First-principles data

With GGA-PBEsol, we obtain for K2AlH5 in P4/mmm a mean atomic volume of 14.9 Å³/atom.

Calculations on Cu2 Ga1 In1 Te4 in #121 with HSE yield a mean atomic volume of 29.1 Å³/atom.

With r2SCAN+D3(BJ), we obtain for elemental nitrogen in #20 (remark: doubtful: two programs disagree under rVV10) a mean atomic volume of 21.5 Å³/atom.

With vdW-DF3-opt2, we obtain for Al2 Ga2 Se3 Te3 in #8 a mean atomic volume of 26.0 Å³/atom.

With vdW-DF2, we obtain for Be2 Hg2 S1 Te3 in #25 (-2% (001) biaxial strain) a mean atomic volume of 28.4 Å³/atom.

Calculations on C2 Si1 Zr1 in #156 with SCAN+rVV10 yield a mean atomic volume of 13.3 Å³/atom.

With PET-OMAD-S+D3(BJ) (machine-learned potential), we obtain for Al3P2Sb in P3m1 a mean atomic volume of 22.4 Å³/atom.

With r²SCAN, we obtain for zincblende zinc telluride a mean atomic volume of 28.6 Å³/atom. Experiment gives it a volume of 28.22 Å³/atom (diffraction).